crystal; space group; system; method; volume [Å³ per atom]; expt.
SnGe2SiO8; Pmmm; +2% uniaxial strain along [010]; MACE-MPA-0+D3(BJ) (machine-learned potential); 10.0; -
TiNF (titanium nitride fluoride); F-43m; -; PET-MAD-S 1.6 (machine-learned potential); 9.8; -
MnCoPt2; Pmmm; -; DFT (PBEsol); 13.3; -
ordered Ta0.25Nb0.75O2; Pmmm; +2% biaxial strain in the (010) plane; SevenNet-0 (machine-learned potential); 12.5; -
MgPbF6; P4/mmm; -; DFT (PBEsol); 17.9; MgPbF6 (R-3): volume 13.88 Å³/atom (diffraction)
tetragonal calcium titanium oxide perovskite; -; -1.2% biaxial strain in the (001) plane; DFT (PBE); 11.3; unstrained CaTiO3 (I4/mcm): volume 11.76 Å³/atom (298 K, diffraction)
K2SeBr6 (potassium hexabromoselenate(IV)); Fm-3m; -; DFT (PBE); 34.2; volume 30.91 Å³/atom (diffraction)
NiCu4; C2/m; +1.5% biaxial strain in the (001) plane; EAM (force field); 11.8; -
SnGeSi12; R3m; +0.75% biaxial strain in the (0001) plane; PET-MAD-S 1.6 (machine-learned potential); 21.5; -
Si2CGe; P-4m2; +1% biaxial strain in the (001) plane; PBE+D3(BJ); 15.1; -
K2Be2AsSb; P-6m2; -; PET-MAD-S 1.6 (machine-learned potential); 25.3; -
Ti2NBr; P-6m2; -; DFT (PBE); 13.8; -
BaPd2CTe; P4mm; -3% biaxial strain in the (001) plane; DFT (PBEsol); 20.1; -
AgBiV4O12; P-1; +1.5% uniaxial strain along [010]; DFT (PBE); 15.7; -
Zn2SSe; R3m; -0.8% uniaxial strain along [0001]; DFT (PBEsol); 20.7; -
Ba2PCl; R-3m; +4.5% uniaxial strain along [1-100]; DFT-LDA; 33.0; unstrained Ba2PCl (R-3m): volume 35.15 Å³/atom (diffraction)
ordered Sn0.25Ge0.125Si0.625; Pmm2; -; DFT (PBE); 24.4; -
cubic barium titanium oxide; -; -1% uniaxial strain along [111]; PET-MAD-S 1.6 (machine-learned potential); 12.7; unstrained BaTiO3 (Pm-3m): volume 12.86 Å³/atom (diffraction)
Rb2MnV2O7; P-421m; -; PBE+U; 19.3; -
rhombohedral sodium niobium oxide; R3c; -; DFT (PBEsol); 11.9; volume 11.93 Å³/atom (84 K, diffraction)
Ir2Ni6GeSi7; Pm; -1% biaxial strain in the (001) plane; SevenNet-l3i5 (machine-learned potential); 12.9; -
Pb3GeSn2; P3m1; -; rev-vdW-DF2; 37.2; -
MgSiO3 (magnesium metasilicate); Imm2; started as Cm; rigid-ion Morse (force field); 9.1; MgSiO3 (Pbca): volume 10.41 Å³/atom (diffraction)
ordered InP0.5As0.5; P-4m2; +2% biaxial strain in the (110) plane; PET-OMAD-S (machine-learned potential); 27.2; -